{"compound": "NaBi2NbO6", "space_group": "#14", "system": "(010) slab, slab thickness = 12.1 Å", "method": "HSE", "mean NN distance [Å]": 2.027, "slab thickness between the outermost nuclei [Å]": 11.07, "shortest interatomic distance d_min [Å]": 1.786}
{"compound": "Ca2NbN3", "space_group": "#15", "system": "(001) slab, slab thickness = 10.5 Å", "method": "DFT-LDA", "valence band maximum below the vacuum level [eV]": 3.42}
{"compound": "Ba3SiI2", "space_group": "#70", "method": "PET-OMAD-S (machine-learned potential)", "average volume per atom [Å³ per atom]": 42.1, "experiment": "volume = 43.50 Å³/atom (diffraction)"}
{"compound": "IrGe4", "space_group": "#68", "system": "(001) slab, slab thickness = 8.5 Å", "method": "HSE", "remark": "doubtful: it includes the strain energy of another functional's geometry", "γ_surf [J/m^2]": 1.24}
{"compound": "AgBSe2", "space_group": "#122", "method": "PET-MAD-S 1.6+D3(BJ) (machine-learned potential)", "remark": "doubtful: the cell is unstable against strain in DFT", "elastic stiffness coefficient c11 [GPa]": 112.5, "elastic stiffness coefficient c12 [GPa]": 64.47, "elastic stiffness coefficient c13 [GPa]": 63.52, "elastic stiffness coefficient c33 [GPa]": 77.65, "elastic stiffness coefficient c44 [GPa]": -24.06}
{"compound": "ZnHg2CdS4", "space_group": "I-42m", "system": "B dopant on a Zn site, on 1 of 4 sublattice sites", "method": "HSE", "remark": "doubtful: it includes the strain energy of another functional's geometry", "substitution energy [eV]": 2.79}
{"compound": "In4Al2P5Sb", "space_group": "#1", "system": "V_In^{0} defect (site 3 of 4), pure-element reservoirs, 48-atom supercell", "method": "DFT-LDA", "remark": "doubtful: it includes the strain energy of another functional's geometry", "formation enthalpy [eV]": 4.21}
{"compound": "In5N3P2", "space_group": "#160", "system": "V_P^{0} defect (site 1 of 2), pure-element reservoirs, 30-atom supercell", "method": "PET-OMAD-S (machine-learned potential)", "formation enthalpy [eV]": 0.20}
{"compound": "UO3", "space_group": "P212121", "system": "H substituting for O (site 1 of 3), 1 in 24", "method": "r²SCAN", "calculated largest gap near EF [eV]": 1.528, "calculated E_LUMO − E_HOMO [eV]": 0.102, "experiment": "undoped UO3 (phase not stated): band gap = 2.3 eV"}
{"compound": "MgCd3Zn2O6", "space_group": "#6", "system": "V_Cd^{0} defect (site 3 of 3), calculated in a cell of 24 atoms", "method": "SCAN+rVV10", "net μ_spin per cell [μ_B]": 2, "largest local magnetic moment (spin contribution) [μ_B]": 0.573}
{"compound": "ScRuC2", "space_group": "#129", "method": "HISS", "average volume per atom [Å³ per atom]": 11.4}
{"compound": "rutile tin(IV) oxide", "system": "(101) slab, slab thickness = 8.0 Å", "method": "TASK", "valence band maximum below the vacuum level [eV]": 7.32, "experiment": "SnO2 (rutile, P42/mnm): ionisation energy = 8.5 eV"}
{"compound": "LaCoPO", "space_group": "P4/nmm", "system": "(100) surface, 9.7 Å film", "method": "GGA-PBEsol", "vacuum work function [eV]": 3.67}
{"compound": "Ag4Cu3", "space_group": "#107", "system": "O_i^{0} defect, calculated in a cell of 35 atoms", "method": "GGA-PBEsol", "D(E) averaged from about 0.4 eV below to about 0.4 eV above EF [states/eV per atom]": 0.261}
{"compound": "Rh3Pt7", "space_group": "C2/m", "method": "PET-MAD-S 1.6 (machine-learned potential)", "B0 [GPa]": 225}
{"compound": "Sc5CoNi4", "space_group": "#123", "method": "GGA-PBEsol", "magnetization M [μB/atom]": 0.03}
{"compound": "KNaTa2S6", "space_group": "Cm", "method": "GGA-PBEsol", "ΔHf [eV per atom]": -1.03}
{"compound": "YPd3S4", "space_group": "Pm-3n", "method": "r²SCAN", "a [Å]": 6.672, "experiment": "a = 6.635 Å (cubic NaPt3O4 type, powder, diffraction)"}
{"compound": "YCuOSe", "space_group": "#129", "system": "(100) slab, slab thickness = 7.7 Å", "method": "mBEEF", "calculated bandgap [eV]": 1.38, "experiment": "bulk YCuOSe (P4/nmm): optical gap = 2.58 eV (polycrystal, bulk sample)"}
{"compound": "Ge3Si2C", "space_group": "#156", "system": "Al_Si defect (site 1 of 2), 1 out of 18", "method": "GGA-PBEsol", "D(E) averaged from about 0.4 eV below to about 0.4 eV above EF [states/eV per atom]": 0.113}
{"compound": "Mg2LaZn2Sn2", "space_group": "R-3m", "system": "(11-20) surface, 9.4 Å film", "method": "HSE", "calculated bandgap [eV]": 0.00}
{"compound": "ordered Cd0.8Hg0.2Te", "space_group": "#8", "system": "(010) slab, slab thickness = 6.9 Å", "method": "PET-OMat-S (machine-learned potential)", "γ_surf [J/m^2]": 0.19}
{"compound": "Ni6Zn8Ga", "space_group": "R-3", "system": "(0001) surface, 9.7 Å film", "method": "SOGGA", "remark": "doubtful: it includes the strain energy of another functional's geometry", "γ_surf [J/m^2]": 1.55}
{"compound": "SnPtTe3S", "space_group": "P1", "method": "rev-vdW-DF2", "mixing energy relative to SnPtTe4 and SnPtS4 in the C2/m structure [meV atom⁻¹]": 28.20}